DFT results

formula	symmetry	system	method	remark	result	observed
ordered SnS1.75Te0.25	#160	-	PBEsol	-	cell parameter a 7.516 Å; length of lattice vector c 17.90 Å; D_calc 4.704 g/cm³; mean nearest-neighbor separation 2.601 Å	-
SnZnO2	#99	-	rev-vdW-DF2	without LO-TO splitting	ω_max(Γ) 520 cm-1	-
ordered Bi2Te1.5Se1.5	-	2D sheet	PBEsol	-	ionization potential 5.7 eV	-
rhombohedral Al4C3	R-3m	+4.5% biaxial strain in the (11-20) plane	PBEsol	-	V/N 12 A^3/atom	unstrained Al4C3 (R-3m): volume = 11.42 Å³/atom (diffraction)
wurtzite CdS	#186	-	MACE-MPA-0+D3(BJ) (machine-learned potential)	-	heat of formation -0.7 eV/atom	formation enthalpy = -161.9 kJ/mol, or -0.839 eV/atom (single crystal, 298 K)
ordered In0.8Al0.2P	#44	under an applied pressure of 4 GPa	HSE06@PBE	-	calculated band gap 1.9 eV	In0.8Al0.2P (P63mc): band gap = 1.8 eV (nanostructure, 300 K, broad cathodoluminescence peak assigned to the shell)
ordered Zr0.5Ti0.5O2	#18	(010)-plane biaxial strain: -0.5%	PBE	-	εs 102	unstrained Zr0.5Ti0.5O2 (alpha-PbO2 type, Pbcn): static permittivity = 42.4 (ceramic, at 8.3 GHz)
ordered NbAs0.5P0.5	#44	-	PBEsol	-	cell parameter a 3.355 Å; lattice parameter b 3.403 Å; length of lattice vector c 11.45 Å; D_calc 7.415 g/cm³; mean nearest-neighbor separation 2.541 Å; distance from phosphorus to the closest atom in its first coordination shell 2.515 Å	-
β-quartz SiO2	-	-2.4% (0001) biaxial strain, out-of-plane dimension fixed	HSE06+D3(BJ)	-	calculated band gap 7.6 eV	unstrained SiO2 (phase not stated): band gap = 9.0 eV (indirect)
CuAlAsI	-	2D sheet, strained +1.2% along both in-plane axes	PBE	doubtful	E_vac − EF 4.2 eV	-
cubic BaZrO3	Pm-3m	+3% biaxial strain in the (001) plane	RPBE	-	electron effective mass m* 0.56 m_e	-
ScBN2	#156	at the lattice parameters of AlBN2	r2SCANh	-	calculated lowest direct band-gap energy E_dir 2.766 eV	-
LiCa2ReO6	Fm-3m	-	r2SCAN	-	V/N 11 A^3/atom	-
ordered W0.5Mo0.5Se2	-	2D sheet	PBE	-	cell parameter a 3.319 Å; lattice parameter b 5.749 Å; mean nearest-neighbor separation 2.543 Å; z_max − z_min of the atomic positions 3.349 Å; distance from molybdenum to the closest atom in its first coordination shell 2.542 Å; first-shell Mo bond distance (max.) 2.547 Å	-
Co5Pd3Pb2Ge2	#25	under an applied pressure of 4.5 GPa	r2SCAN+rVV10	-	net spin moment 0.6 μ_B/atom	-
LaBiIn2O6	#155	-	PBEsol	-	softest optical mode frequency at q = 0 (negative if unstable) -140.0 cm-1	-